Simulation summary

According to DFT-PBE, Ta6V3Fe3C2 (Imm2) has a formation energy from the elements of -0.33 eV per atom.
According to PET-OMat-S (machine-learned potential), AgTaP2 (R-3m) has a formation energy from the elements of -0.16 eV per atom.
According to SevenNet-l3i5 (machine-learned potential), TiPb2O6 (C222) has a formation energy from the elements of -1.32 eV per atom.
At the DFT (LDA) level, Ru4Mo3 (R-3m) (remark: doubtful: it includes the strain energy of another functional's geometry) shows a formation energy from the elements of 0.15 eV per atom.
At the DFT-PBE level, ordered Si1.5Sn0.5C (I-4m2) shows a formation energy from the elements of 0.20 eV per atom.
At the DFT (LDA) level, FeCoB2 (I-4m2) (remark: doubtful: it includes the strain energy of another functional's geometry) shows a formation energy from the elements of -0.47 eV per atom.
According to DFT-PBEsol, Mg2HgIn2Ga (Pm) has a formation energy from the elements of -0.11 eV per atom.
At the MS2 level, GePbC2 (R3m) (remark: doubtful: it includes the strain energy of another functional's geometry) shows a formation energy from the elements of 1.05 eV per atom.
At the SevenNet-l3i5 (machine-learned potential) level, Ca2CdZnS4 (P4/mmm) shows a formation energy from the elements of -1.27 eV per atom.
At the PET-OMat-S (machine-learned potential) level, YSc2N3 (Immm) shows a formation energy from the elements of -1.86 eV per atom.
According to DFT-PBE, Ta2NbN3 (P-6m2) has a formation energy from the elements of -1.16 eV per atom.
According to PET-OMat-S (machine-learned potential), ZrHfH2 (Pmm2) has a formation energy from the elements of -0.42 eV per atom.
At the PBE+D3(BJ) level, Sb2SSeTe (R3m) shows a formation energy from the elements of -0.25 eV per atom.
At the WC level, AlWCN (P3m1) (remark: doubtful: it includes the strain energy of another functional's geometry) shows a formation energy from the elements of -0.27 eV per atom.
At the SevenNet-0 (machine-learned potential) level, L10 FeNi shows a formation energy from the elements of -0.06 eV per atom.
At the DFT-PBEsol level, ZrSi3O8 (C2) shows a formation energy from the elements of -2.94 eV per atom.
According to rev-vdW-DF2, tetragonal iron(II) telluride (P4/nmm) has a formation energy from the elements of -0.04 eV per atom.
According to DFT-PBE, NiAuIn (P3m1) (remark: doubtful: it includes the strain energy of another functional's geometry) has a formation energy from the elements of -0.02 eV per atom.
At the DFT (LDA) level, inverse perovskite Ca3PbO shows a formation energy from the elements of -1.78 eV per atom.
According to DFT-PBE, Ag3Cu3In2 (Pm) has a formation energy from the elements of 0.03 eV per atom.
According to DFT-PBE, Sc6InN7 (Immm) has a formation energy from the elements of -1.58 eV per atom.
At the MACE-MPA-0 (machine-learned potential) level, SrPbNb2O6 (P4/mmm) shows a formation energy from the elements of -2.50 eV per atom.
At the DFT-r2SCAN level, HfMoCN (R3m) shows a formation energy from the elements of -0.92 eV per atom.
At the DFT-PBE level, strontium disilicide (P6/mmm) shows a formation energy from the elements of -0.31 eV per atom. As measured, SrSi2 (I41/amd) has a formation enthalpy of -0.4177 eV/atom (298 K, Knudsen effusion mass spectrometry and weight loss).